DFT results

formula; space group; case; method; result; experimental value
BaNi2PAs; I4mm; -; GGA-PBEsol; "a 3.961 angstrom; unit cell dimension c 11.89 angstrom; mass density 6.421 g/cm³; ⟨d_NN⟩ 2.472 angstrom; smallest interatomic separation 2.224 angstrom"; -
Nb; -; substitutional tungsten atom, 1 in 32; GGA-PBE; "a 3.303 angstrom; doped-site bond distance d_avg, averaged over the 8 nearest neighbours 2.826 angstrom; volume change per atom -0.439 %"; -
Si₄GeC₃; P4̄3m, No. 215; substitutional gallium on the silicon site, 1 in 16; GGA-PBEsol; "a 4.665 angstrom; doped-site bond distance d_avg, averaged over the 4 nearest neighbours 2.143 angstrom; volume change per atom 0.624 %"; -
Sn₃GeO₈; Immm, No. 71; substitutional antimony on the tin site (site 2 of 2), 1 in 6; DFT-LDA; "a 6.281 angstrom; length of lattice vector b 6.613 angstrom; unit cell dimension c 6.602 angstrom; doped-site bond distance d_avg, averaged over the 6 nearest neighbours 2.036 angstrom; volume change per atom 1.642 %"; -
OsPAs; Pmn21; S substituting for As, 1 in 8; GGA-PBE; "a 3.008 angstrom; length of lattice vector b 5.292 angstrom; unit cell dimension c 6.057 angstrom; doped-site bond distance d_avg, averaged over the 4 nearest neighbours 2.426 angstrom; volume change per atom -0.463 %"; -
Al3Sn; I4/mmm; -; GGA-PBEsol; "a 4.196 angstrom; unit cell dimension c 8.624 angstrom; mass density 4.368 g/cm³; ⟨d_NN⟩ 2.967 angstrom; smallest interatomic separation 2.967 angstrom"; -
A15 V₃Ir; -; substitutional manganese on the iridium site, 1 in 8; DFT-LDA; "a 4.683 angstrom; doped-site bond distance d_avg, averaged over the 12 nearest neighbours 2.574 angstrom; volume change per atom -0.942 %"; -
B2 CoAl; Pm-3m; -; GGA-PBEsol; a 2.823 angstrom; a = 2.86 Å